In experiments on GaN (F-43m), the highest zone-centre phonon is 552 cm⁻¹. We ran PBEsol+D3(BJ) on zinc-blende GaN (F-43m) (remark: without LO-TO splitting) and found that its highest phonon wavenumber at q = 0 (without LO–TO splitting) is 551 1/cm.
When delafossite AgAlO2 (R-3m) is calculated with DFT (PBEsol), the formation energy per atom is -2.02 eV/atom.